{"compound": "RbLuSe2", "space_group": "R-3m", "system": "+4.5% shear strain between [11-20] and [1-100]", "method": "revPBE+D3", "E_strain [meV/atom]": 5.456, "shear stress component [GPa]": 1.274}
{"compound": "Mn2CoNiGe2", "space_group": "P-6m2", "method": "r2SCAN", "N(E) within ~0.2 eV of EF [states/eV per atom]": 0.523, "spin polarisation in the vicinity of the Fermi level [%]": -30.53, "largest single-site spin moment (m_max) [μ_B]": 3.440}
{"compound": "body-centered cubic Mo", "method": "PBE", "C44 [GPa]": 99.16, "Voigt-Reuss-Hill Poisson ratio ν_VRH": 0.304, "longitudinal sound velocity vl (polycrystalline) [km s⁻¹]": 6.422, "S-wave velocity of the polycrystalline material [km s⁻¹]": 3.408, "Debye temperature ΘD from the average sound velocity [K]": 451.7, "experimental value": "C44 = 108.9 GPa (bcc, 298 K), Poisson's ratio = 0.32 (bcc, 298 K), longitudinal speed of sound = 6.451 km/s (298 K, quasi-isotropic), transverse speed of sound = 3.35 km/s (polycrystal, 295 K), Debye temperature = 379 K (calorimetric)"}
{"compound": "ZrTi3O8", "space_group": "C222, No. 21", "method": "GW (G₀W₀@PBE)", "computed min. direct gap [eV]": 3.651}
{"compound": "rutile-type CaCl2", "method": "GW (G₀W₀@PBE)", "computed min. direct gap [eV]": 8.204, "experimental value": "CaCl2 (Pnnm): band gap = 10.5 eV (single crystal, XPS and quantum yield)"}
{"compound": "ZrWTi2Si4", "space_group": "Pmm2, No. 25", "method": "r2SCAN", "N(E) within ~0.2 eV of EF [states/eV per atom]": 0.493}
{"compound": "CoCuIn3", "space_group": "P3m1", "system": "+1% biaxial strain in the (11-20) plane", "method": "MACE-MPA-0 (machine-learned potential)", "average volume per atom [A^3/atom]": 18.8}
{"compound": "wurtzite AlN", "space_group": "P63mc", "method": "r2SCAN", "average volume per atom [A^3/atom]": 10.4, "experimental value": "volume = 10.43 Å³/atom (diffraction)"}